DFT results

K2C3O3N3H (space group Cmcm, No. 63)
functional: HSE06
calculated band gap: 5.89 eV
measured: optical gap = 4.94 eV (UV absorption cut-off edge)

PdSeS (space group P2_12_12_1, No. 19)
functional: an optimally tuned hybrid with spin-orbit coupling
calculated band gap: 0.63 eV
measured: PdSeS (PdS2 type): band gap = 0.65 eV

CdZn2Te3 (space group Cc, No. 9)
functional: DD-RSH-CAM with spin-orbit coupling
calculated band gap: 2.16 eV

CaV2O6 (space group C2/m, No. 12)
functional: HSE06
calculated band gap: 4.51 eV